Simulation summary

Ti3SrCa2O9 (space group Amm2)
functional: GGA-PBE
theoretical smallest direct gap: 2.316 eV

AlLuLa2O6 (space group C2/m), ε_[010] = -2.4%, uniaxial
functional: PBE0@PBE
theoretical smallest direct gap: 6.879 eV

In2PAs (space group P-4m2), +1% biaxial strain in the (001) plane
functional: HSE06
theoretical smallest direct gap: 1.027 eV

TiCdCu2S4 (space group I-42m), -2.25% biaxial strain in (110), no Poisson relaxation
functional: GGA-PBEsol
theoretical smallest direct gap: 0.807 eV

cubic K2SiF6 (space group Fm-3m), +1.5% uniaxial strain along [111]
functional: HSEsol
theoretical smallest direct gap: 9.706 eV
experiment: unstrained K2SiF6 (Fm-3m): optical gap = 9.6 eV (powder, 7.3 K, exciton peak in synchrotron VUV luminescence excitation spectrum)

Hf3ZrO8 (space group I-42m)
functional: GLLB-SC
theoretical smallest direct gap: 7.715 eV

Mg2Pb3S4Se (space group Imm2)
functional: HSE06@PBE
theoretical smallest direct gap: 1.553 eV

β-bismuth(I) iodide (space group C2/m)
functional: HSE06
theoretical smallest direct gap: 1.051 eV
experiment: band gap = 0.14 eV (ARPES on cleaved)